Computed values

PET-OMat-S+D3(BJ) (machine-learned potential) predicts that monoclinic Sb$_{2}$O$_{3}$ (P2$_{1}$/m) (at p = 6 GPa) has a volume of 14.8 A^3/atom. As measured, Sb2O3 (Fd-3m) at ambient pressure has a volume of 17.10 Å³/atom (diffraction).

r²SCAN+rVV10 gives tetragonal Ta$_{5}$WCr$_{4}$ (P4/mmm) (at p = 3 GPa) a volume of 14.8 A^3/atom.

PET-OMAD-S (machine-learned potential) predicts that tetragonal Ba$_{2}$Ag$_{4}$CuGe$_{3}$ (P$\bar{4}$m2) has a volume of 21.9 A^3/atom.

HSE06 gives cubic Laves phase NpIr$_{2}$ a volume of 18.1 A^3/atom. Experiment gives it a volume of 17.46 Å³/atom (diffraction).

r2SCAN predicts that cubic Sr2CoWO6 (Fm-3m) has a volume of 12.4 A^3/atom. As measured, Sr2CoWO6 (P21/c) has a volume of 12.39 Å³/atom (diffraction).

PET-OMAD-S (machine-learned potential) gives monoclinic Ge$_{6}$S$_{3}$Se$_{2}$Te (Cm) ((001) biaxial strain, ε = -1.2%) a volume of 21.5 A^3/atom.

WC gives hexagonal SiO$_{2}$ (P6$_{3}$22) a volume of 15.5 A^3/atom. In the lab, SiO2 (P3221) shows a volume of 12.56 Å³/atom (diffraction).

r2SCAN gives SrPb3 (R-3m) a volume of 31.9 A^3/atom. In the lab, SrPb3 (P4/mmm) shows a volume of 30.84 Å³/atom (diffraction).